## ordered K0.5Na0.5BiTe2 in R-3m
r2SCAN+rVV10 results
ΔE_f: -0.69 eV atom⁻¹

## TlScTe2 in R-3m, (0001) surface, another cut
r2SCAN+rVV10 results
remark: may be polar
surface energy σ: 0.68 J/m2

## Gd3Mg2AlSi2O12 in I41/acd
r²SCAN results
shear modulus: 92 GPa
E: 233 GPa

## KBiO2 in C2/c
r²SCAN results
volume per atom: 19.1 Å³/atom
observed: volume 18.92 Å³/atom (diffraction)

## CsBaAu3 in Pmmn
r²SCAN results
volume per atom: 30.4 Å³/atom

## CoNi2Cu4 in R-3m
r²SCAN results
remark: the magnetic order is undecided
largest atomic magnetic moment: 2.02 Bohr magnetons
J_s: 0.48 T
absolute spin polarisation at the Fermi level: 53 %
energy of the lowest non-ferromagnetic order relative to the ferromagnetic state: 0.0 meV per magnetic atom

## ZnAlIO6 in P-31c
r²SCAN results
self-trapping energy of the hole polaron: 0.71 eV
hole polaron level depth (ε_pol − E_VBM): 1.89 eV

## Cs7AsTe2 in P63/mmc
HSE results
theoretical energy band gap: 0.75 eV

## SrGeO3 in Pm-3m
r2SCAN (on a learned potential's structures, which DFT didn't relax again where its forces were small, with any size correction from that potential's own relaxations) results
3D O vacancy migration barrier: 0.52 eV

## IrPtSn4 in P4/mmm
r²SCAN results
theoretical energy band gap: 0.00 eV

## Be2SiC2 in P42/nmc
r²SCAN results
density: 2.83 g/cc
formation energy ΔE_cp relative to the most competing phases: 185 meV/atom
cohesive energy: 5.60 eV atom⁻¹

## AlP in P6cc
r²SCAN results
volume per atom: 25.3 Å³/atom